Relaxed structures from a DFT study of SiGe (F-43m) with Se on 6.25% of the Si sites (1.5×10²¹ cm⁻³); ordered alloy, periodic array of neutral dopants, at the undoped r2SCAN lattice

They can include metastable forms, forms that only their symmetry keeps from distorting, and reference structures, such as a clean host or a free molecule. Many lattices were held, and may come from another functional.

A doped cell (Ge16Si15Se), relaxed in r2SCAN on the undoped crystal's lattice:
{"group": "I-43m", "cell": {"a": 11.094}, "sites": [["Ge", "8c", 0.1355, 0.1355, 0.8645], ["Ge", "24g", 0.1242, 0.3754, 0.6246], ["Se", "2a", 0, 0, 0], ["Si", "6b", 0, 0, 0.5], ["Si", "24g", 0.0016, 0.2516, 0.2516]]}

A doped cell (Ge16Si15Se), relaxed in r2SCAN on the undoped crystal's lattice:
{"group": "R3m", "cell": {"a": 15.689, "c": 9.607}, "sites": [["Ge", "3a", 0, 0, 0.2276], ["Ge", "9b", 0.0913, 0.1826, 0.9075], ["Ge", "9b", 0.1673, 0.3345, 0.5782], ["Ge", "9b", 0.1674, 0.0837, 0.5814], ["Ge", "18c", 0.0863, 0.4181, 0.92], ["Se", "3a", 0, 0, 0.8977], ["Si", "9b", 0.0843, 0.1686, 0.6597], ["Si", "9b", 0.1596, 0.0798, 0.3337], ["Si", "9b", 0.1669, 0.3339, 0.3299], ["Si", "18c", 0.0826, 0.4138, 0.6704]]}
